Computed values

compound & space group & case & theory & remark & result & experimental value \\
\hline
gallium monoarsenide & P6$_3$/mmc & - & MACE-MPA-0 (machine-learned potential) & - & G$_{VRH}$ 24.06 GPa; polycrystalline Young's modulus (Hill) 64.84 GPa; total energy per atom referenced to the zinc-blende (B3) structure 322.8 meV atom⁻¹ & GaAs (F-43m): shear modulus = 46.6 GPa; GaAs (zincblende, F-43m): Young's modulus = 120 GPa \\
ZrTa7C8 & P2/m & - & r2SCAN & - & electronic density of states near the Fermi level (within about 0.4 eV) 0.301 states/eV per atom & - \\
ordered MgSn$_{0.5}$Ge$_{0.5}$O$_3$ & R3 & uniaxial [1$\bar{1}$00] strain of -1.6% & PBEsol & - & theoretical direct gap E$_g$,dir 3.325 eV & - \\
Mn2SSe & R-3m & +3% biaxial strain in the (0001) plane & SevenNet-0 (machine-learned potential) & without LO-TO splitting & highest phonon wavenumber at q = 0 (without LO–TO splitting) 228 1/cm & - \\
LiAlSn$_2$O$_6$ & P4/mmm & - & SevenNet-0 (machine-learned potential) & without LO-TO splitting & highest phonon wavenumber at q = 0 (without LO–TO splitting) 809 1/cm & - \\
CuInSn$_2$P$_4$ & I$\bar{4}$ & - & PBEsol & - & G$_{VRH}$ 37.73 GPa; polycrystalline Young's modulus (Hill) 96.82 GPa; C11 106.8 GPa; C12 58.39 GPa; C13 57.77 GPa & - \\
carobbiite (potassium fluoride) & - & - & r2SCAN & - & average volume per atom 18.8 Å³/atom & volume = 19.11 Å³/atom (diffraction) \\
Pb$_3$SeO$_6$ & Cmcm & constrained to the Pb$_3$SO$_6$ lattice & r2SCAN & doubtful & m$_h$* (harmonic average over directions) 2.575 m0 & - \\
cubic trivanadium silicide & - & - & r2SCAN & - & cell parameter a 4.678 Å; volumetric mass density 5.870 g/cm³; average nearest-neighbor distance ⟨d$_{NN}$⟩ 2.408 Å; minimum first-shell distance around Si 2.615 Å; maximum first-shell Si–neighbour separation r$_{max}$ 2.615 Å & a = 4.724 Å (A15 cubic, 300 K, powder XRD), density = 5.706 g/cm³ (X-ray) \\
anatase-type zirconium(IV) oxide & - & - & PET-OMat-S (machine-learned potential) & - & compression modulus 172 GPa & ZrO2 (P21/c): bulk modulus = 187 GPa (single crystal, average of single-crystal elastic constants from Brillouin scattering) \\
Zn3SSe2 & Immm & - & rev-vdW-DF2 & - & average volume per atom 18.4 Å³/atom & - \\
copper monoxide & P4$_2$/mmc & uniaxial [001] strain of -0.75% & PBE & - & cell parameter a 2.962 Å; c-axis length 5.121 Å; volumetric mass density 5.879 g/cm³; average nearest-neighbor distance ⟨d$_{NN}$⟩ 1.958 Å; minimum first-shell distance around Cu 1.958 Å; maximum first-shell Cu–neighbour separation r$_{max}$ 1.958 Å & unstrained CuO (C2/c): density = 6.49 g/cm³ \\
Nb$_2$Ge & P$\bar{3}$m1 & - & r2SCAN & doubtful: it includes the strain energy of another functional's geometry & enthalpy of formation -0.03 eV atom⁻¹ & - \\
LiPdFeF$_6$ & P$\bar{3}$1c & - & r2SCAN & - & largest local magnetic moment (spin contribution) 4.230 Bohr magnetons & - \\
HfNbCN & P4/mmm & - & PBEsol & without LO-TO splitting & highest phonon wavenumber at q = 0 (without LO–TO splitting) 594 1/cm & - \\
HfZrSnS6 & P3m1 & - & PBE & - & average volume per atom 21.8 Å³/atom & - \\
Li2PbMgAsPO8 & P3 & - & MACE-MPA-0 (machine-learned potential) & - & average volume per atom 11.8 Å³/atom & - \\
BiSi$_2$NbO$_8$ & I$\bar{4}$m2 & uniaxial [001] strain of +1.5% & PBEsol & - & m$_h$* (harmonic average over directions) 0.525 m0; strain energy E$_s$ 2.863 meV atom⁻¹; stress along the uniaxial loading direction (positive for tension) 5.163 GPa & - \\
Cr$_3$InN & Pm$\bar{3}$m & - & PBEsol & - & lowest zone-center optical phonon frequency (negative if imaginary) 104.6 1/cm & - \\
LaLuF$_6$ & P2/m & - & r2SCAN & - & lowest zone-center optical phonon frequency (negative if imaginary) -70.95 1/cm; ⟨ε$_∞$⟩ 2.341; n$_∞$ (orientational average) 1.530 & - \\
Li$_3$InAs$_2$Mo$_2$O$_{14}$ & P$\bar{1}$ & - & PBE & - & average volume per atom 12.5 Å³/atom & - \\
Ga5PAs4 & R3m & - & PET-OMat-S (machine-learned potential) & without LO-TO splitting & highest phonon wavenumber at q = 0 (without LO–TO splitting) 343 1/cm & - \\
Hg$_3$Co$_3$B$_4$O$_{12}$ & R3 & - & r2SCAN & - & net spin moment 0.14 Bohr magnetons per atom & - \\
ordered Ba$_{0.5}$Sr$_{0.5}$HfO$_3$ & P4/mmm & uniaxial [110] strain of -1% & HSE06@PBE & doubtful: the cells may differ in a second way, such as a distortion that only some of them made, so their differences needn't come from the stated change & theoretical E$_{gap}$ 5.34 eV & - \\
Ni & Im-3m & at 10 GPa & LDA & - & electronic density of states near the Fermi level (within about 0.2 eV) 1.730 states/eV per atom; avg. Fermi velocity v$_F$ 3.057 10⁵ m/s & - \\
Mn2CoAuGe2 & P-6m2 & - & PBEsol & not the ground state & average volume per atom 13.8 Å³/atom & - \\
MnFePtCo5 & Pmmm & -2.4% uniaxial strain along [001] & PBEsol & - & cell parameter a 3.564 Å; lattice constant b 5.065 Å; c-axis length 4.945 Å; volumetric mass density 11.17 g/cm³; average nearest-neighbor distance ⟨d$_{NN}$⟩ 2.433 Å; minimum first-shell distance around Co 2.395 Å & - \\
ordered YSc$_{2.5}$Al$_{0.5}$N$_4$ & P4/mmm & - & r2SCAN & - & theoretical E$_{gap}$ 0.52 eV & - \\
RuNiCo$_2$ & P4/mmm & at a pressure of 6 GPa & rSCAN & - & electronic density of states near the Fermi level (within about 0.2 eV) 0.980 states/eV per atom; spin polarization P close to the Fermi level -50.11 %; largest local magnetic moment (spin contribution) 2.048 Bohr magnetons & - \\
platinum monosilicide & P2$_1$3 & - & SCAN & - & electronic density of states near the Fermi level (within about 0.2 eV) 0.151 states/eV per atom & - \\
Sr$_3$VMnO$_8$ & R3m & - & PBEsol & - & enthalpy of formation -2.67 eV atom⁻¹ & - \\
WSSe & P$\bar{6}$m2 & under biaxial strain of +2.4% in the (0001) plane & PBE+D3(BJ) & - & average volume per atom 19.3 Å³/atom & - \\